DFT results

[PET-OMat-S (machine-learned potential)] Lu2IrNi (Fm-3m): volume = 18.4 Å³/atom
[PBEsol] Al₂CoCu (P4/mmm): bulk modulus = 163 GPa
[PBEsol] GeN₂OSi (P2₁), (001) plane strained biaxially by +2.4%: hole mass (harmonic mean over directions) = 4.698 m_e, energy relative to the unstrained cell = 11.34 meV/atom, mean in-plane stress, positive in tension = 5.873 GPa
[r²SCAN+rVV10] tungsten hexachloride (Im3̄m), (001) plane strained biaxially by -0.5%: energy relative to the unstrained cell = 0.412 meV/atom, mean in-plane stress, positive in tension = -0.137 GPa
[HSE06@PBE] low quartz (silica), (0001) plane strained biaxially by +1%: calculated smallest direct gap = 7.926 eV; vs experiment: unstrained SiO2 (P42/mnm): optical gap = 8.75 eV (single crystal, 290 K, optical absorption threshold)
[PBEsol] BiRuO3 (R3c), -1.5% biaxial strain in the (0001) plane: volume = 11.6 Å³/atom
[PBE] NaCoPd2Si2 (Imm2): formation energy = -0.49 eV/atom
[r2SCAN] HfS₄Zr (P4/mmm): calculated band gap = 0.00 eV
[SevenNet-l3i5 (machine-learned potential)] Al₂O₆SrZr (R32): volume = 10.5 Å³/atom
[PBE] In2GaAlS6 (P-6m2): density = 4.016 g/cm³, mean distance to the nearest neighbour = 2.461 Å, lattice constant a = 3.998 Å, lattice constant c = 15.50 Å, mean distance from the S site to its first shell of neighbours = 2.497 Å
[LDA] CuGaSi (P4/nmm), (001) plane strained biaxially by -4.5%: density of states within about 0.2 eV of the Fermi level = 0.269 states/eV per atom, mean in-plane stress, positive in tension = -3.184 GPa
[r2SCAN] TaNb6N7 (R-3), at 3 GPa: volume = 10.7 Å³/atom
[PBEsol] 15R-ZnS (R3m), started as R3m (form 2): energy relative to the R3m (form 1) structure = 0.30 meV/atom
[PBEsol0] C₂SiSn (P3m1), (0001) plane strained biaxially by -2.25%: calculated band gap = 2.99 eV
[r2SCAN] BaFe₂O₆Ti (R3), uniaxial [0001] strain of +1%: lattice constant a = 5.331 Å, lattice constant c = 14.44 Å, density = 5.507 g/cm³, mean distance to the nearest neighbour = 2.013 Å, shortest distance from O to its first shell of neighbours = 1.922 Å, longest distance from O to its first shell of neighbours = 2.197 Å
[LDA] BaLaFe2O6 (Fm-3m), no spin (remark: doubtful: it includes the strain energy of another functional's geometry): energy relative to the ferromagnetic start = 566.7 meV per Fe atom